Simulation summary

| Formula | Symmetry | Theory | Mean atomic volume [Å³/atom] | experimental value |
|---|---|---|---|---|
| YScAl$_2$N$_4$ | #1 | DFT (PBEsol) | 11 | - |
| rutile-type SiO$_2$ | - | rigid-ion Morse (force field) | 8 | volume = 7.75 Å³/atom (diffraction) |
| InAl3N4 | P3m1 | r2SCAN meta-GGA | 12 | - |
| LaCu2Ni3 | P6/mmm | DFT-LDA | 14 | - |
| Fe$_2$Ni | #139 | PET-OMat-S (machine-learned potential) | 11 | - |
| Ga$_{10}$AlSbP$_{12}$ | #1 | GFN1-xTB (tight binding) | 23 | - |
| PbSnO$_2$ | #25 | rVV10 | 20 | - |
| In$_2$Al$_5$ | #12 | DFT-LDA | 19 | - |
| CSi$_3$ | #42 | Tersoff (force field) | 16 | - |
| Ag$_2$Mg$_4$Ga$_2$Se$_7$S | #6 | PET-MAD-S 1.6 (machine-learned potential) | 25 | - |
| Sc$_3$In$_2$N$_5$ | #71 | PET-MAD-S 1.6 (machine-learned potential) | 12 | - |
| orthorhombic NiGe | #62 | DFT (PBE) | 14 | volume = 13.40 Å³/atom (diffraction) |
| In5GaAl2N8 | Pm | DFT (PBE) | 14 | - |
| CoNi$_3$Ge$_2$Si$_2$ | #6 | DFT (PBEsol) | 13 | - |
| In$_3$Ga$_2$N$_2$As$_3$ | #8 | DFT-LDA | 20 | - |
| Li$_2$Pd$_3$SN$_8$ | #166 | DFT (PBE) | 11 | - |
| GaAl$_2$ | #12 | DFT (PBE) | 17 | - |
| rock salt VO | #225 | r2SCAN meta-GGA | 9 | volume = 8.74 Å³/atom (diffraction) |
| Al$_4$PN$_2$As | #38 | PET-OMat-S (machine-learned potential) | 16 | - |
| In$_3$GaP$_4$ | #215 | DFT-LDA | 24 | - |
| AlBP$_2$ | #12 | DFT (PBE) | 16 | - |
| InGa$_3$AlBP$_6$ | #1 | r2SCAN meta-GGA | 19 | - |
| rutile VO2 | P42/mnm | DFT (PBEsol) | 10 | volume = 9.77 Å³/atom (diffraction) |
| Ca$_3$GeS | #221 | SevenNet-0 (machine-learned potential) | 29 | - |
| CdZnO$_2$ | #26 | DFT (PBEsol) | 14 | - |
| CoNiSi2 | Pmm2 | DFT (PBEsol) | 11 | - |
| MgCd$_2$O$_3$ | #156 | PET-MAD-S 1.6+D3(BJ) (machine-learned potential) | 15 | - |
| Ga$_5$NP$_3$As | #44 | PET-OMat-S (machine-learned potential) | 19 | - |
| H$_2$Zn$_4$AsPO$_{10}$ | #1 | DFT-LDA | 11 | - |
| Ga$_3$PAsSb | #156 | DFT (PBEsol) | 24 | - |
| Na$_4$B$_2$O$_5$ | #15 | MACE-MPA-0 (machine-learned potential) | 12 | volume = 11.42 Å³/atom (diffraction) |
| Cs$_2$CdHgBr$_6$ | #225 | PBE+D3(BJ) | 35 | - |